pyrochlore yttrium dititanate (Fd-3m, #227)
functional: B3LYP
elastic tensor component C33: 357 GPa
elastic tensor component C44: 100 GPa
elastic tensor component C66: 100 GPa
measured: C44 = 97.2 GPa (at room temperature, by resonant ultrasound spectroscopy, on a single crystal)

CdI2-type cobalt(II) bromide
functional: PBE0
remark: in its own antiferromagnetic order
magnetic moment: 0.00 Bohr magnetons per atom

tetragonal Na3SbS4 (P-421c)
functional: rVV10
formation energy: -0.83 eV per atom

LiF (lithium fluoride)
functional: B3LYP
volume per atom: 8.1 A^3/atom
measured: volume = 8.17 Å³/atom (diffraction)